Calculated properties

formula; space group; system; observed; functional; remark; result
CdZnGe2O6; R3; -; -; MACE-MPA-0 (machine-learned potential); -; mean atomic volume 11.1 Å^3/atom
GePb3; P-4m2; -; -; DFT (PBE); -; mean atomic volume 38.5 Å^3/atom
aluminium tantalate; Cmc21; -; -; DFT (PBE); doubtful; CBM effective mass 2.09 m0
AlIn2As2Sb; Imm2; ε_[001] = -1%, uniaxial; -; DFT-LDA; -; "unit-cell edge length a 4.288 angstrom; lattice parameter b 4.314 angstrom; c 17.95 angstrom; ρ_calc 5.285 g cm⁻³; ⟨d_NN⟩ 2.577 angstrom; shortest As–X distance (X in the first shell) 2.497 angstrom"
Ga2InScO6; R3; ε_[1-100] = -3.6%, uniaxial; -; DFT (PBEsol); -; "c 14.18 angstrom; ρ_calc 6.077 g cm⁻³; ⟨d_NN⟩ 1.962 angstrom; shortest Ga–X distance (X in the first shell) 1.919 angstrom; longest Ga–neighbour distance in the first coordination sphere 2.112 angstrom; mean ε_trans 1.272 %"
MoW3Se8; Pmm2; under biaxial strain of +4.5% in the (010) plane, other dimensions fixed; -; HSE06@PBE; -; computed smallest direct gap 1.507 eV
Al6InSb5As2; Imm2; -; -; PET-MAD-S 1.6 (machine-learned potential); -; "Voigt–Reuss–Hill shear modulus 28.75 GPa; E_VRH 73.20 GPa"
Lu3Mn3Ga2Si; P-6; no spin; -; DFT (PBEsol); -; "unit-cell edge length a 6.317 angstrom; c 4.334 angstrom; ρ_calc 9.504 g cm⁻³; ⟨d_NN⟩ 2.550 angstrom"
Zr2NbO6; P-3m1; +3% biaxial strain in the (0001) plane, other dimensions held; -; DFT (PBE); -; "N(E) within ~0.2 eV of E_F 0.697 states/eV per atom; mean in-plane stress σ_∥ (positive = tensile) 13.78 GPa"
SnPbSTe; R3m; at a pressure of 2 GPa; -; GW (G0W0@PBE); -; computed bandgap energy 0.27 eV
SnO2; P3221; -; SnO2 (P42/mnm): band gap 3.62 eV (300 K); HSE06@PBE; -; computed smallest direct gap 3.291 eV
Al2YLuO6; R32; at a pressure of 6 GPa; -; DFT (PBE); -; mean atomic volume 10.0 Å^3/atom
niobium mononitride; I41md; +2% equibiaxial strain in (100); -; DFT (PBE); -; computed smallest direct gap 0.562 eV
PtCoOSe; R3m; -2.4% biaxial strain in the (10-10) plane; -; DFT (PBE); doubtful; strain energy 15.81 meV per atom
Ni3Pt2Fe2; I4/mmm; -; -; DFT (PBEsol); -; net magnetic moment μ 1.17 Bohr magnetons per atom
osmium diselenide; Pnnm; -; OsSe2 (Pa-3): volume 17.52 Å³/atom (diffraction); DFT-LDA; -; mean atomic volume 17.8 Å^3/atom
ReZrSe3Te; P3m1; at a pressure of 6 GPa; -; rev-vdW-DF2; -; mean atomic volume 21.3 Å^3/atom
MoW3S6Se2; P3m1; ε_[11-20] = +3%, uniaxial; -; PBE+D3(BJ); -; "hole conductivity effective mass (directional harmonic mean) 0.667 m0; strain energy 9.978 meV per atom; uniaxial stress σ (positive in tension) 5.912 GPa"
ScCu2InO4; C2/m; -1% biaxial strain in the (001) plane; -; GLLB-SC; -; CBM effective mass 0.52 m0
TiNbMo2N4; Cm; at 4.5 GPa; -; DFT (PBE); -; mean atomic volume 10.2 Å^3/atom
ZnCdSSe; P3m1; -; Cd0.5Zn0.5S0.5Se0.5 (wurtzite, P63mc): band gap 2.43 eV (film, 300 K, optical transmission); GW (G0W0@PBE); -; computed smallest direct gap 1.534 eV
In4AuNi7; P2/m; sheared by +1.5% between the [100] and [010] axes; -; DFT-LDA; -; N(E) within ~0.4 eV of E_F 0.704 states/eV per atom
GaB5N4P2; Amm2; -; -; GFN1-xTB (tight binding); -; min. optical phonon freq. at Γ (imag. as negative) -310.4 1/cm
Hf2BiKO6; Pmm2; ε_[010] = +1.5%, uniaxial; -; DFT (PBE); doubtful; hole conductivity effective mass (directional harmonic mean) 1.778 m0
CuW; Pm-3m; -; -; PET-OMat-S (machine-learned potential); -; mean atomic volume 13.9 Å^3/atom
lithium beryllium silicate; C2221; -1.5% equibiaxial strain in (001); unstrained Li2BeSiO4 (liberite, Pc): density 2.688 g/cm³; DFT (PBEsol); -; "unit-cell edge length a 6.756 angstrom; lattice parameter b 6.817 angstrom; c 6.193 angstrom; ρ_calc 2.677 g cm⁻³; ⟨d_NN⟩ 1.706 angstrom; shortest Si–X distance (X in the first shell) 1.633 angstrom"
Ni3Co2Si10; C2/m; +2% equibiaxial strain in (001); -; DFT (PBE); -; "unit-cell edge length a 12.89 angstrom; lattice parameter b 3.884 angstrom; c 9.317 angstrom; ρ_calc 4.776 g cm⁻³; ⟨d_NN⟩ 2.329 angstrom; shortest Ni–X distance (X in the first shell) 2.340 angstrom"
Ti5Hf2N7; C2/m; ordered, space group C2/m, 52% unlike pairs; -; WC; doubtful: it includes the strain energy of another functional's geometry; formation energy per atom -1.91 eV atom⁻¹
TiRuSr2O6; P4/mmm; at a pressure of 8 GPa; -; vdW-DF-cx; doubtful; "spin polarisation in the vicinity of the Fermi level 14.46 %; maximum atom-resolved spin moment 0.244 Bohr magnetons"
In2MgS2Se2; C2; -; -; PET-OMat-S (machine-learned potential); -; bulk modulus B_0 26 GPa
Al2CO; P-6m2; at 9 GPa; -; DFT (PBEsol); -; mean atomic volume 10.0 Å^3/atom
perovskite KMgF3; Pm-3m; -1.5% uniaxial strain along [110]; unstrained KMgF3 (Pm-3m): volume 12.70 Å³/atom (diffraction); PET-OMat-S (machine-learned potential); -; mean atomic volume 13.2 Å^3/atom